Calculated properties

| Formula | Space group | System | Theory | Remark | Result | observed |
|---|---|---|---|---|---|---|
| TiO2-II(001) slab | - | 9.9 Å slab | DFT-PBE | - | ionization potential 6.99 eV | TiO2 (P42/mnm): ionisation energy = 7.57 eV (single crystal, (001) face, UPS work function plus XPS valence-band edge) |
| SnHfO4(010) slab | Cmmm | 13.6 Å slab | DFT-PBEsol | - | average nearest-neighbour interatomic distance 2.021 Å; film thickness (nucleus to nucleus) 13.16 Å; shortest interatomic distance 1.968 Å | - |
| MnPS3 | C2/m | neutral S-on-P antisite, 30-atom cell | DFT (LDA) | - | M_tot per cell 1 Bohr magnetons; highest spin moment of any atom 4.493 Bohr magnetons | - |
| InGaAl2O6 | P-3m1 | (10-10) surface, 11.0 Å film | DFT-PBE | - | calculated lowest direct bandgap 1.723 eV | - |
| MoW2NbSe8 | Imm2 | phosphorus atom occupying a selenium lattice site (site 1 of 4), 12.5% P doping | optB88-vdW | doubtful | N(E) within ~0.4 eV of E_F 0.474 states/eV per atom | - |
| wurtzite CdTe(10-10) slab | P63mc | 7.9 Å slab | DFT-PBEsol | - | ionization potential 5.18 eV | CdTe (F-43m): ionisation energy = 5.78 eV |
| pyrite-type CdS2(001) slab | - | 12.6 Å slab | HSE06@PBE | doubtful: the k-points may have missed a band edge, or a crossing of bands | electron affinity (EA) 3.31 eV | - |
| Cu2WS2Se2 | Cmm2 | sheet, 2 layers | PBEsol+U | doubtful | ionization potential 5.85 eV | - |
| CsCl-type KI(110) slab | - | 12.3 Å slab | PBEsol+D3 | doubtful: it includes the strain energy of another functional's geometry | surface energy γ 0.26 J/m^2 | KI (Fm-3m): surface energy = 0.139 J/m² ((001) face, extrapolated to 0 K, cleavage or contact angle) |
| Mo3CrC2N2(11-20) slab | P-6m2 | 4.2 Å slab | DFT (r2SCAN) | doubtful | WF 4.05 eV | - |
| AlGaP2(100) slab | P-4m2 | 5.8 Å slab | PBEsol+D3 | doubtful: it includes the strain energy of another functional's geometry | surface energy γ 1.14 J/m^2 | - |
| Mo2WS3Se3 | Cm | - | SevenNet-l3i5+D3(BJ) (machine-learned potential) | - | E_form -0.82 eV per atom | - |
| Pd4S | P-421c | - | PBE+rVV10L | - | N(E) within ~0.2 eV of E_F 0.515 states/eV per atom | - |
| TaWMo | Fmm2 | (110) surface, 5.3 Å film | DFT-PBE | - | average nearest-neighbour interatomic distance 2.561 Å; film thickness (nucleus to nucleus) 3.634 Å; shortest interatomic distance 2.467 Å | - |
| PdSe2 | Pa-3 | cobalt atom occupying a palladium lattice site, 12.5% Co doping | DFT-PBE | - | N(E) within ~0.4 eV of E_F 0.589 states/eV per atom | - |
| SnCO4 | I-4 | (100) surface, 4.8 Å film | DFT-PBE | - | ionization potential 7.73 eV | - |